Computed values

orthorhombic Zr₂O (Pnnm) was studied in HSE12s, where its computed energy band gap equals 0.00 eV.
Within rev-vdW-DF2, Ti2S2SeTe (P3m1) is found to have a density of electronic states g(E) within roughly 0.2 eV on either side of the Fermi level of 0.398 states/eV per atom.
hexagonal CdS (ε_[0001] = +1%, uniaxial) was studied in DFT-PBEsol (remark: without LO-TO splitting), where its top zone-centre optical mode equals 294 1/cm. As measured, CdS (F-43m) has a highest zone-centre phonon of 246 cm⁻¹ (film, 4.1 nm, 100 K, in situ resonant Raman).
rhombohedral Ge₃Sn₅ (R3m) was studied in DFT-r2SCAN, where its volume per atom equals 30.7 Å3/atom.
Within M11, hexagonal ZrSiC₂ (P6₃mc) (-0.75% (0001) biaxial strain) is found to have a computed energy band gap of 5.84 eV.
Within DFT-r2SCAN, monoclinic NiAl (C2/m) is found to have a density of electronic states g(E) within roughly 0.2 eV on either side of the Fermi level of 0.361 states/eV per atom, an avg. Fermi velocity vF of 5.008 10⁵ m/s, a Hill shear modulus of 82.42 GPa, an isotropic Young's modulus in the Voigt–Reuss–Hill (VRH) scheme of 212.6 GPa, an energy relative to the CsCl-type phase of 92.10 meV atom⁻¹ and a Poisson's ratio from the Hill-averaged bulk and shear moduli of 0.290. Experimentally, NiAl (Pm-3m) has a Young's modulus of 184 GPa (single crystal, aggregate average of measured single-crystal constants). Experimentally, NiAl (B2, Pm-3m) has a shear modulus of 71.5 GPa (298 K). Experimentally, NiAl (Pm-3m) has a Poisson's ratio of 0.313 (298 K).
Within DFT-PBEsol, monoclinic Ta₂VCo₂Cu (C2/m) is found to have a density of electronic states g(E) within roughly 0.2 eV on either side of the Fermi level of 1.121 states/eV per atom, a Hill shear modulus of 112.5 GPa, an isotropic Young's modulus in the Voigt–Reuss–Hill (VRH) scheme of 292.2 GPa, a Poisson's ratio from the Hill-averaged bulk and shear moduli of 0.298, an aggregate compressional wave velocity VP of 5.568 km/s and a speed of sound (shear waves, polycrystal) of 2.986 km/s.
tetragonal Ba₄BiTe₂Br (I4/mmm) was studied in GAM (remark: doubtful), where its ⟨ε∞⟩ equals 6.997 and its mean long-wavelength refractive index equals 2.645.
rhombohedral Pb₄SSe₃ (R3̄m) was studied in PET-OMat-S (machine-learned potential), where its lowest zone-centre optic mode frequency (negative when imaginary) equals 26.71 1/cm.
Within optB88-vdW, tetragonal CaRh₂GaSi (I4mm) (at a pressure of 15 GPa) is found to have a density of electronic states g(E) within roughly 0.2 eV on either side of the Fermi level of 0.407 states/eV per atom.
TaVWRu (P4mm) was studied in DFT-r2SCAN, where its volume per atom equals 15.1 Å3/atom.
hexagonal Mg₃CuAl₃Si₂ (P6̄2m) was studied in DFT-r2SCAN, where its ρ(300 K) equals 19.8 μΩ-cm.
AgMg2GaSe4 (I-42m) was studied in DFT-PBEsol (remark: without LO-TO splitting), where its top zone-centre optical mode equals 281 1/cm.
ZrNiZnAl (P-3m1) was studied in DFT (LDA), where its E_form equals -0.49 eV atom⁻¹.
hexagonal LiBaBi (P6̄m2) was studied in PET-MAD-S 1.6 (machine-learned potential), where its E_form equals -0.99 eV atom⁻¹.
tetragonal B₂PN (I4̄2d) was studied in DD-r2SCANH, where its computed energy band gap equals 3.49 eV.
Within DFT-HSE06, monoclinic Y₃AlGeO₈ (Cm) is found to have a computed smallest direct gap of 4.561 eV.
Within DFT-PBEsol, monoclinic Sr₂Li₂HfSe₅ (C2/m) (-1% (001) biaxial strain) (remark: without LO-TO splitting) is found to have a top zone-centre optical mode of 428 1/cm.
Within r2SCAN+D3(BJ)-ATM, Mg2ScZn6 (P6/mmm) is found to have a volume per atom of 16.4 Å3/atom.
Within DFT-PBEsol, Sc2TeS (R3m) is found to have a lowest zone-centre optic mode frequency (negative when imaginary) of 145.4 1/cm.
Ac2Se2Te (P-3m1) was studied in DFT-r2SCAN, where its volume per atom equals 36.1 Å3/atom.
Within DFT-PBEsol, A15 Cr₃Pt (at a pressure of 6 GPa) is found to have a lowest zone-centre optic mode frequency (negative when imaginary) of 89.83 1/cm.
rhombohedral GeCl₃ (R3̄) (constrained to the SiCl₃ lattice) was studied in r2SCAN+rVV10, where its computed smallest direct gap equals 4.018 eV.
Within DFT-HSE06, tetragonal CaMg₂Ni₂ (I4/mmm) (remark: without LO-TO splitting) is found to have a top zone-centre optical mode of 309 1/cm.